First-principles data

1. B2 TiRu: LDA ΔH_f -0.74 eV atom⁻¹ [expt.: formation enthalpy -154 kJ/mol, or -0.7981 eV/atom (calorimetry)]